{"formula": "Zn4Se3S", "sg": "P-43m", "case": "(100) surface", "xc": "r2SCAN", "surface energy [J/m²]": 0.63}
{"formula": "CrNi2B4", "sg": "Immm, #71", "xc": "r2SCAN", "density [g/cm³]": 6.43, "energy above competing phases [meV/atom]": 11, "cohesive energy [eV/atom]": 5.66, "states at Fermi level [per eV per atom]": 0.33}
{"formula": "ZrSeS", "sg": "P3m1, #156", "xc": "the RPA on parting layers (on PBEsol's orbitals, with r2SCAN+D4's spacing and relaxation)", "exfoliation energy by the RPA [meV/Å²]": 17.0}
{"formula": "CaBi4Te7", "sg": "P-3m1, #164", "xc": "optB86b-vdW", "volume [Å³ per atom]": 34.4}
{"formula": "Cu2AlSe3", "sg": "Imm2, #44", "xc": "r2SCAN+rVV10", "bulk modulus [GPa]": 75}
{"formula": "ScMoO4", "sg": "Pbcn", "case": "neutral Sc vacancy", "xc": "r2SCAN", "change of the net moment by a vacancy [μB]": 0.02}
{"formula": "Al2SiTe", "sg": "I-42d, #122", "xc": "HSE06+D3", "formation energy [eV per atom]": -0.13}
{"formula": "CuNiSe2", "sg": "P-1, #2", "xc": "RPBE", "remark": "on (010)", "double layer's capacitance in RPBE [μF/cm²]": 12.4, "potential of zero charge in RPBE [V]": 0.59}
{"formula": "pyrochlore Hg2Ni2SF6", "xc": "r2SCAN", "density [g/cm³]": 7.18, "energy above competing phases [meV/atom]": -28, "cohesive energy [eV/atom]": 3.43}
{"formula": "Sr2PtN2", "sg": "I4/mmm, #139", "case": "neutral V_N defect, N-rich", "xc": "r2SCAN", "formation energy [eV]": 1.52}
{"formula": "CuGeSiP3", "sg": "Cm, #8", "case": "(20-1)-oriented surface", "xc": "PBEsol", "surface energy [J/m²]": 0.81}
{"formula": "Zr2BS", "sg": "R-3m, #166", "xc": "r2SCAN+rVV10", "mean surface energy of the equilibrium shape [J/m²]": 1.569, "share of the equilibrium shape on its main form of face [%]": 88, "flatness of the equilibrium shape": 1.09, "elongation of the equilibrium shape": 1, "sphericity of the equilibrium shape": 0.84, "formation energy of a 5 nm particle [eV per atom]": -1.152}
{"formula": "ordered Mg0.2Zn0.8Te", "sg": "P3m1, #156", "case": "(10-10)-oriented surface", "xc": "r2SCAN+rVV10", "surface energy [J/m²]": 0.39}
{"formula": "Pr3Ni", "sg": "Pnma, #62", "xc": "r2SCAN", "shear modulus [GPa]": 14, "Young's modulus [GPa]": 37}
{"formula": "Ba7Cu24SnO32", "sg": "Fmm2, #42", "xc": "r2SCAN+U", "formation energy [eV per atom]": -1.28}
{"formula": "SrGeO3", "sg": "P-1, #2", "xc": "HSE06", "calculated least direct gap [eV]": 5.29, "calculated band gap with spin-orbit coupling [eV]": 5.29, "density [g/cm³]": 4.55, "energy above competing phases [meV/atom]": -56, "measured": "density 4.47 g/cm³ (triclinic, direct density measurement); SrGeO3 (cubic perovskite, Pm-3m): smallest direct gap 3.5 eV, band gap 2.8 eV"}
{"formula": "NaCa2Ge3O8(OH)", "sg": "P-1, #2", "xc": "r2SCAN", "bulk modulus [GPa]": 80}
{"formula": "InSbTe3", "sg": "P21/m, #11", "xc": "HSE06 with spin-orbit coupling", "calculated band gap [eV]": 0.00}
{"formula": "Ti3O(PO4)3", "sg": "P21/m, #11", "xc": "r2SCAN", "density [g/cm³]": 2.99, "energy above competing phases [meV/atom]": 37, "cohesive energy [eV/atom]": 6.01}
{"formula": "α-SrGe(PO4)2", "xc": "r2SCAN", "shear modulus [GPa]": 57, "Young's modulus [GPa]": 140}
{"formula": "Mg3TeSe2", "sg": "Cc, #9", "xc": "HSE06", "calculated least direct gap [eV]": 3.21, "calculated band gap with spin-orbit coupling [eV]": 3.05}
{"formula": "MgHg2CdTe4", "sg": "I-4", "xc": "r2SCAN+rVV10", "mean surface energy of the equilibrium shape [J/m²]": 0.34, "share of the equilibrium shape on its main form of face [%]": 58, "flatness of the equilibrium shape": 1.077, "elongation of the equilibrium shape": 1, "sphericity of the equilibrium shape": 0.92, "formation energy of a 5 nm particle [eV per atom]": -0.361}
{"formula": "Mg3Pd3Zn2", "sg": "R3m, #160", "xc": "r2SCAN", "density [g/cm³]": 7.02, "energy above competing phases [meV/atom]": 53, "cohesive energy [eV/atom]": 3.08, "states at Fermi level [per eV per atom]": 0.35}
{"formula": "BaLa2ZnS5", "sg": "I4/mcm, #140", "case": "(112)-oriented surface", "xc": "r2SCAN+rVV10", "surface energy [J/m²]": 0.79}
{"formula": "NbAu2", "sg": "P6/mmm, #191", "case": "(11-22)-oriented surface", "xc": "r2SCAN", "work function [eV]": 4.74}
{"formula": "orthorhombic perovskite YGaO3", "xc": "the study of doping limits (r2SCAN, against HSE06's band edges)", "p-type doping limit above the valence-band top [eV]": 1.15, "n-type doping limit below the conduction-band bottom [eV]": 1.23}
{"formula": "Pd6Pt3Cu", "sg": "P21/m, #11", "xc": "r2SCAN", "elongation of the equilibrium shape": 1.01, "flatness of the equilibrium shape": 1, "mean surface energy of the equilibrium shape [J/m²]": 1.668, "formation energy of a 5 nm particle [eV per atom]": 0.159, "sphericity of the equilibrium shape": 0.92}
{"formula": "BaTh31", "sg": "Pm-3m, #221", "xc": "r2SCAN", "formation energy [eV per atom]": 0.05}
{"formula": "CaMgSi2As4", "sg": "I-4, #82", "xc": "r2SCAN", "density [g/cm³]": 3.64, "cohesive energy [eV/atom]": 3.58}
{"formula": "GdAg3Te3", "sg": "R-3, #148", "xc": "HSE06", "calculated least direct gap [eV]": 1.78}
{"formula": "zincblende AlP", "case": "Co_Al defect", "xc": "r2SCAN, against HSE06's band edges", "defect's donor level, below the conduction-band bottom [eV]": 1.87, "defect's acceptor level, above the valence-band top [eV]": 0.88, "defect's deepest level, from the nearer band edge [eV]": 0.88, "peak of the defect's emission [eV]": 1.17, "defect's classical barrier to capture [eV]": 1.38}
{"formula": "YPtAs", "sg": "P63/mmc, #194", "xc": "r2SCAN+rVV10", "shear modulus [GPa]": 52, "Young's modulus [GPa]": 136}